Compound	Space group	Method	Cell volume per atom [A^3/atom]	observed
Sc15VRu8OsPt7	Cm	DFT-r2SCAN	16.6	-
LaNiAl	Pnma	DFT-r2SCAN	19.9	-
Cd13TeS12	R-3	r2SCAN+rVV10	20.6	-
Ti16WRu15	Fm-3m	DFT-r2SCAN	14.5	-
Al3AsP2	P31m	r2SCAN+rVV10	21.2	-
Zn3TeI4	I-4m2	r2SCAN+rVV10	34.2	-
HfZr4N6	C2/m	DFT-r2SCAN	12.8	-
Zr12Sn2TcSiO32	P1	DFT-r2SCAN	11.6	-
Pd13Be11Ga2	Cmmm	DFT-PBEsol	11.5	-
PdS2	P-1	r2SCAN+rVV10	19.6	PdS2 (Pbca): volume 18.99 Å³/atom (diffraction)
Hf2TiNb4C5	P-3m1	DFT-r2SCAN	12.9	-
DySCl	Pmmn	r2SCAN+rVV10	26.3	-